dilanthanum triselenide (C2/m) | PET-OMAD-S (machine-learned potential) | formation enthalpy -1.79 eV per atom; vs experiment: La2Se3 (I-43d): formation enthalpy -933.5 kJ/mol, or -1.935 eV/atom
chalcopyrite zinc silicon diarsenide | DFT-PBEsol | theoretical Eg (direct) 1.032 eV; vs experiment: smallest direct gap 2.12 eV (300 K, reflectance spectra)
Ti2MoPd3Ge3 (Amm2) | DFT-PBEsol | θD from elastic constants 397.4 K
wurtzite boron monoarsenide, -3% uniaxial strain along [0001] | DFT-PBEsol | theoretical Eg (direct) 1.808 eV; vs experiment: unstrained BAs (zinc blende, F-43m): smallest direct gap 4.12 eV (300 K, spectroscopic ellipsometry)
CdIn2SnO6 (R-3) | SCAN (remark: doubtful: it includes the strain energy of another functional's geometry) | formation enthalpy -1.69 eV per atom
Li4TiSnO6 (C2/m) | DFT-r2SCAN | mean Sn–neighbor distance (6 nearest neighbors) 2.067 Å | mean Ti–neighbor distance (6 nearest neighbors) 1.980 Å
trilithium niobate (I4/mmm), at 6 GPa | DFT-r2SCAN | (V − V0)/V0 -4.719 %
Rb2SeBr4 (I4/mmm), -1% biaxial strain in the (110) plane | SevenNet-l3i5 (machine-learned potential) | strain energy 0.350 meV atom⁻¹ | avg. in-plane stress (+ = tension) -0.139 GPa
ZrNbGeS6 (P3m1) | DFT-HSE06 | theoretical bandgap energy 0.00 eV
ScGaN2 (R-3m), +2% uniaxial strain along [0001] | DFT-r2SCAN | theoretical Eg (direct) 3.186 eV
LaCuOS (P4/nmm) | DFT-r2SCAN | formation enthalpy -2.28 eV per atom
spinel magnesium scandium selenide | AM05 | theoretical bandgap energy 1.03 eV; vs experiment: band gap 2.3 eV (powder, optical absorption)
C11b Ti2Pd | DFT (LDA) | average volume per atom 15.1 Å³ per atom; vs experiment: volume 16.00 Å³/atom (diffraction)
NaTaAs2 (I-42d) | DFT-HSE06 | mass per unit volume 4.979 g/cc | mean nearest-neighbour distance 2.586 Å | lattice parameter a 6.589 Å | lattice parameter c 10.87 Å | average nearest-neighbor distance at the 4-coordinate Na site 2.987 Å
AgHg2GaO4 (I-42m) | vdW-DF-cx (remark: doubtful: it relaxed to a cell whose proportions differ from the given one's by over 8%) | DOS near EF (about ±0.2 eV) 0.273 states/eV per atom
BSi2As (I-42d) | DFT-r2SCAN | frequency of the lowest Γ-point optical mode (negative values denote imaginary frequencies) 158.3 cm^-1
barium aluminum oxide (C2), -3.6% uniaxial strain along [001] | DFT-r2SCAN | average volume per atom 14.7 Å³ per atom; vs experiment: unstrained BaAl2O4 (P6322): volume 14.88 Å³/atom (diffraction)
ordered Cd0.8Zn0.2Se0.2Te0.8 (I-4m2), -1.5% biaxial strain in the (001) plane | DFT (LDA) | strain energy 2.072 meV atom⁻¹ | avg. in-plane stress (+ = tension) -0.726 GPa
B6Sb5P (P31m), +1.5% shear strain between [11-20] and [0001] | DFT-PBEsol (remark: without LO-TO splitting) | highest Γ-point phonon frequency 695 cm^-1
BaCu2GeSe4 (I222), +0.75% biaxial strain in the (001) plane | DFT (LDA) | strain energy 0.646 meV atom⁻¹ | avg. in-plane stress (+ = tension) 0.604 GPa
MnGaAl (P42/mmc) | PBEsol+DMFT | maximum PM-phase persistent d-shell moment 1.213 μ_B | largest unscreened (instantaneous) d-shell local moment 2.225 μ_B | ratio of the quasiparticle effective mass to the band mass 2.674
Sr4Ti3O10 (I4/mmm), -1.6% biaxial strain in the (110) plane | DFT-PBEsol | average volume per atom 12.2 Å³ per atom
LiSbS (P21/m) | DFT (LDA) (remark: doubtful: it includes the strain energy of another functional's geometry) | formation enthalpy -0.78 eV per atom
RbLaPbF6 (P3) | DFT-PBEsol | θD from elastic constants 257.0 K
Ba3Sc2ZrS7O2 (C2/m) | DFT-r2SCAN | mass per unit volume 4.174 g/cc | mean nearest-neighbour distance 2.493 Å | lattice parameter a 11.04 Å | unit-cell edge length b 7.213 Å | lattice parameter c 8.549 Å | angle between the a and c axes of the conventional cell 96.84 °
indium metal (P63/mmc), started as P63/mmc | DFT-PBEsol | theoretical bandgap energy 0.00 eV; vs experiment: In (I4/mmm): band gap 0 eV (a metal, no gap)
K2NaNbSe4 (I-42m) | DFT-r2SCAN | theoretical bandgap energy 1.84 eV
Al2TeSe4 (I4/m) | DFT-r2SCAN | electron band mass 0.72 m_e
WCrN (P4/nmm) | OFR2 | average volume per atom 10.5 Å³ per atom
Ba2YZrO6 (C2/m), -1.2% biaxial strain in the (001) plane | MACE-MPA-0 (machine-learned potential) | strain energy 2.337 meV atom⁻¹ | avg. in-plane stress (+ = tension) -1.918 GPa
dititanium nitride (P-3m1), +1.2% shear strain between [11-20] and [1-100] | HSE03 | theoretical bandgap energy 0.00 eV
Co2AuSn2 (P3m1), at 3 GPa | DFT-PBEsol | magnetic moment 0.08 Bohr magnetons per atom